Simulation summary

Task: estimate the r2SCAN result for tetragonal Ba3Ti2S7 (No. 139).
Answer: ΔHf -2.04 eV per atom

Q: What does PET-OMAD-S (machine-learned potential) give for rhombohedral InB3P3Sb (No. 160) (remark: without LO-TO splitting)?
A: The highest optical phonon frequency at Γ is 747 cm⁻¹.

Q: What does HISS+SOC give for trigonal MgBeZn2S4 (No. 156)?
A: The theoretical direct band gap is 4.507 eV.

Q: What does HSE06 give for Ga3BP4 (Pmm2)?
A: The CBM effective mass is 0.44 m_0.

Task: estimate the WC result for FeNi2Te4 (C2/m) (remark: doubtful: it includes the strain energy of another functional's geometry).
Answer: ΔHf -0.03 eV per atom

Q: What does PBEsol give for monoclinic Sc4TiVPt6 (No. 12)?
A: The average volume per atom is 16.4 Å³ per atom.

Task: estimate the PBEsol result for tetragonal lithium metaborate.
Answer: ΔHf -2.47 eV per atom
Experiment gives LiBO2 (P21/c) a formation enthalpy of -1017.9 kJ/mol.

Task: estimate the HSE06 result for SnSi2 (I-4m2) (+2% biaxial strain in the (001) plane, other dimensions held).
Answer: theoretical direct band gap 0.881 eV

Task: estimate the PBEsol result for orthorhombic ZrNb2Mo (No. 65).
Answer: average volume per atom 17.9 Å³ per atom

Q: What does LDA give for Ba3Zn2 (P-3m1)?
A: The theoretical band-gap energy is 0.00 eV.

Q: What does PBEsol give for orthorhombic Al6P5As (No. 21) (+1.6% uniaxial strain along [010]) (remark: without LO-TO splitting)?
A: The highest optical phonon frequency at Γ is 444 cm⁻¹.

Task: estimate the PBEsol+D3 result for chalcopyrite ZnSiP2 (I-42d).
Answer: theoretical direct band gap 1.215 eV
As measured, it has a smallest direct gap of 2.98 eV (chalcopyrite, A transition, pseudodirect material).

Q: What does PBEsol give for ZrO2 (Pbca)?
A: The static k value is 22.6.
As measured, ZrO2 (phase not stated) has a static permittivity of 25.

Q: What does PBEsol give for rhombohedral B5P2AsSb2 (No. 160)?
A: The Debye characteristic temperature from elastic data is 638.3 K.

Q: What does PBEsol give for hexagonal LaAgCuAl3 (No. 187)?
A: The softest optical mode frequency at q = 0 (negative if unstable) is 109.8 cm⁻¹, the ab-plane electron-phonon resistivity at 300 K is 19.11 micro-ohm cm, the c-axis electron-phonon resistivity at 300 K is 18.57 micro-ohm cm, the electron-phonon coupling strength λ is 0.307 and the electron mean free path λ (300 K) is 10.10 nm.

Q: What does HSE06 give for FePd (I41/amd) (-0.5% biaxial strain in the (001) plane)?
A: The mean density of states in a window of roughly ±0.2 eV centred on EF is 0.691 states/eV per atom, the spin polarisation of the electronic states near the Fermi level is -67.05 %, the maximum local spin moment is 3.524 Bohr magnetons, the ΔE vs. the undeformed cell is 0.552 meV per atom and the average in-plane stress (tensile positive) is -0.723 GPa.
Experiment gives unstrained FePd (P4/mmm) an ordered moment of 2.9 μB (for Fe, neutron diffraction).

Task: estimate the r2SCAN result for trigonal magnesium carbonate (No. 150) (+1% uniaxial strain along [0001]).
Answer: theoretical direct band gap 5.917 eV

Task: estimate the HSE06 result for orthorhombic Hf5Al (No. 65).
Answer: theoretical band-gap energy 0.00 eV

Task: estimate the r2SCAN result for monoclinic V2Pd8NiRu (No. 12) (+0.8% uniaxial strain along [010]) (remark: without LO-TO splitting).
Answer: highest optical phonon frequency at Γ 241 cm⁻¹

Task: estimate the r2SCAN result for B2 RuGa (No. 221).
Answer: ω_max(Γ) of the simulation cell 263.0 cm⁻¹, isotropic Poisson ratio (VRH) 0.301, isotropic aggregate VP 5.913 km/s, polycrystalline transverse sound velocity 3.154 km/s and Debye characteristic temperature from elastic data 440.5 K

Q: What does r2SCAN give for orthorhombic tantalum pentoxide (No. 59) (-0.8% biaxial strain in the (100) plane) (remark: doubtful: the cell's symmetry or starting geometry may have kept it from a lower structure)?
A: The mean nearest-neighbor separation is 1.929 Å and the shortest O–neighbor distance in the first coordination shell is 1.891 Å.

Task: estimate the r2SCANh result for stannite-type CuZn2InS4 (+2.4% uniaxial strain along [110], other dimensions held).
Answer: theoretical band-gap energy 1.78 eV

Task: estimate the SevenNet-l3i5 (machine-learned potential) result for Ag2CuTaTe4 (P-42m).
Answer: ΔHf -0.27 eV per atom

Q: What does HSE06 give for trigonal TaNb5S6 (No. 162) (remark: without LO-TO splitting)?
A: The highest optical phonon frequency at Γ is 395 cm⁻¹.

Task: estimate the r2SCAN result for rock-salt lead selenide (No. 225) (-1.2% uniaxial strain along [111]).
Answer: average volume per atom 29.4 Å³ per atom
As measured, unstrained PbSe (Fm-3m) has a volume of 28.67 Å³/atom (298 K, diffraction).

Q: What does PBEsol give for triclinic Sr4Au4In3Ag (No. 1)?
A: The ρ is 8.636 g/cm^3, the mean nearest-neighbor separation is 2.923 Å, the lattice parameter a is 5.901 Å, the b-axis lattice constant is 6.557 Å, the unit cell dimension c is 8.812 Å and the average bond length from Ag to its 10 closest atoms is 3.239 Å.

Q: What does PET-OMat-S (machine-learned potential) give for tetragonal Hf2ZrInC (No. 123)?
A: The bulk modulus is 137 GPa.

Q: What does PBEsol give for tetragonal CaPdPtGa2 (No. 119)?
A: The bulk modulus is 98 GPa.

Task: estimate the PET-MAD-S 1.6+D3(BJ) (machine-learned potential) result for orthorhombic Au2HgSiS2Se2 (No. 42).
Answer: average volume per atom 23.2 Å³ per atom

Task: estimate the BEEF-vdW result for monoclinic Mo4TeSSe6 (No. 8).
Answer: CBM effective mass 0.77 m_0

Q: What does HSE06 give for tetragonal Ag2CoAl3 (No. 123)?
A: The bulk modulus is 116 GPa.

Q: What does N12 give for ZnNiO2 (Pmmm)?
A: The net magnetic moment μ is 0.00 μ_B/atom.